DFT results

Within r2SCAN, Mg₆O₈Sn in Fm3̄m is found to have an atomic volume of 10 Å³ per atom.

Within PET-OMat-S (machine-learned potential), Mo3Ni in Pm-3n is found to have an atomic volume of 15 Å³ per atom.

MgGeP2 in I-42d was studied in PET-OMAD-S (machine-learned potential), where its atomic volume equals 22 Å³ per atom.

Hf4CuGa in I422 was studied in PBEsol, where its atomic volume equals 18 Å³ per atom.

MnNi3S4 in P-43m was studied in r2SCAN, where its atomic volume equals 17 Å³ per atom.

Within PBEsol, Al₄AsN₃ in P3m1 is found to have an atomic volume of 13 Å³ per atom.

BaFe₂P₂ in I4/mmm was studied in PBEsol, where its atomic volume equals 17 Å³ per atom. When BaFe2P2 (I4/mmm) is measured, the volume is 18.35 Å³/atom (diffraction).

Within LDA, In2GaAlSb4 in I-42m is found to have an atomic volume of 31 Å³ per atom.

Within HSE06, Ba₃CoN₂O in P4/mmm is found to have an atomic volume of 22 Å³ per atom.

Hf₃O₈Sr₂ in C2/m was studied in PBEsol, where its atomic volume equals 15 Å³ per atom.

Within optB88-vdW, 2H-Se₂W in P6₃/mmc is found to have an atomic volume of 21 Å³ per atom. In the lab, Se2W (P63/mmc) shows a volume of 20.26 Å³/atom (diffraction).

Sr3Ca2ZnN3Cl3 in Cm was studied in PBEsol, where its atomic volume equals 20 Å³ per atom.

Within r2SCAN, AuCdCsSe₂ in Cmme is found to have an atomic volume of 31 Å³ per atom.

As₃Ga₂In₄P₃ in P3m1 (2 GPa) was studied in HSE06, where its atomic volume equals 25 Å³ per atom.

Ag2CdZrS4 in I-42m was studied in LDA, where its atomic volume equals 23 Å³ per atom.

Ag₂Sc₃Zn in P4/mmm was studied in r2SCAN, where its atomic volume equals 19 Å³ per atom.

As₄Ga₆PSb in P3m1 was studied in HSE06, where its atomic volume equals 23 Å³ per atom.

SrCd3O4 in Pm-3m was studied in vdW-DF-C09, where its atomic volume equals 14 Å³ per atom.

CaPSr in P2/m was studied in vdW-DF2, where its atomic volume equals 39 Å³ per atom.

CaPtMnSi2 in I-4m2 was studied in PBEsol, where its atomic volume equals 16 Å³ per atom.

Cd₂HgSSe₂ in P3m1 was studied in LDA, where its atomic volume equals 21 Å³ per atom.

Within r2SCAN, N₄NbSc₃ in Cmmm is found to have an atomic volume of 11 Å³ per atom.

Within HSE03, B₂Co₂Ta in I4/mmm (-0.75% (110) biaxial strain) is found to have an atomic volume of 9 Å³ per atom.

Within PBEsol, NiAg5 in Cmmm (+0.75% biaxial strain in the (001) plane) is found to have an atomic volume of 16 Å³ per atom.